With DFT (PBEsol), we obtain for Ta2W3Re [Cmm2] a cell volume per atom of 16 Å^3/atom.
Calculations on Ca2SnPBr3 [P4/mmm] with rev-vdW-DF2 yield a cell volume per atom of 29 Å^3/atom.
Calculations on cobalt nickel oxide (CoNiO2) [R-3m] (ε_biax = -2.4% in the (11-20) plane) with DFT (PBE) yield a cell volume per atom of 9 Å^3/atom.
With DFT (r2SCAN), we obtain for InCl2 [Pnna] a cell volume per atom of 32 Å^3/atom.
Calculations on lead cadmium sulfide (PbCdS2) [P4/mmm] (at a pressure of 6 GPa) with CHGNet 0.3.0 (machine-learned potential) yield a cell volume per atom of 22 Å^3/atom.
With PBE+D2, we obtain for wurtzite GaP [P63mc] (ε_biax = +2% in the (0001) plane) a cell volume per atom of 21 Å^3/atom. In experiments on unstrained GaP (F-43m), the volume is 20.24 Å³/atom (diffraction).
With rev-vdW-DF2, we obtain for wurtzite AlN [P63mc] (-2.25% uniaxial strain along [11-20]) a cell volume per atom of 10 Å^3/atom. Experiment gives unstrained AlN (P63mc) a volume of 10.43 Å³/atom (diffraction).
Calculations on ZnCdSc4O8 [F-43m] with DFT (PBEsol) yield a cell volume per atom of 12 Å^3/atom.
With DFT-LDA, we obtain for AlB2N2P [P3m1] a cell volume per atom of 9 Å^3/atom.
Calculations on Ga3As2Sb [Cm] with PET-OMat-S (machine-learned potential) yield a cell volume per atom of 26 Å^3/atom.
With GFN1-xTB (tight binding), we obtain for GeSi3C3Sn [P3m1] a cell volume per atom of 14 Å^3/atom.
Calculations on scandium gallium bismuth oxide (Sc2GaBiO6) [Cm] with DFT (PBEsol) yield a cell volume per atom of 12 Å^3/atom.
Calculations on potassium sodium vanadium fluoride (KNaVF6) [F-43m] with DFT (PBEsol) yield a cell volume per atom of 15 Å^3/atom.
Calculations on Ti2GaAl [Cmmm] (+1.5% uniaxial strain along [010]) with DFT (r2SCAN) yield a cell volume per atom of 16 Å^3/atom.
With DFT (PBEsol), we obtain for zinc-blende HgSe [F-43m] a cell volume per atom of 29 Å^3/atom. When it is measured, the volume is 27.98 Å³/atom (diffraction).
With PBE+D3, we obtain for Zn4SSe3 [Cc] a cell volume per atom of 22 Å^3/atom.
Calculations on BiSbTe3 [R3m] (-0.75% biaxial strain in the (0001) plane) with CHGNet 0.3.0+D3(BJ) (machine-learned potential) yield a cell volume per atom of 32 Å^3/atom.
With DFT (PBEsol), we obtain for ordered Ga0.75Al0.25N [Pm] (ε_[010] = +2.4%, uniaxial) a cell volume per atom of 11 Å^3/atom.
With PET-OMAD-S (machine-learned potential), we obtain for ordered PbSe0.25Te0.75 [P3m1] (remark: doubtful) a cell volume per atom of 40 Å^3/atom.
With MACE-MPA-0 (machine-learned potential), we obtain for strontium titanium ruthenium oxide (Sr2TiRuO6) [I4/m] (ε_biax = +1% in the (100) plane) a cell volume per atom of 13 Å^3/atom.
With EAM (force field), we obtain for the Fe-Ni compound Fe7Ni [Im-3m] a cell volume per atom of 12 Å^3/atom.
Calculations on TiTaW2Mo4 [P4/mmm] (+0.75% biaxial strain in the (001) plane) with vdW-DF2 yield a cell volume per atom of 17 Å^3/atom.
Calculations on Au3Bi [Fm-3m] with PBEsol+SOC yield a cell volume per atom of 20 Å^3/atom.
Calculations on fcc Cu with WC yield a cell volume per atom of 11 Å^3/atom. Experiment gives it a volume of 11.49 Å³/atom (180 K, diffraction).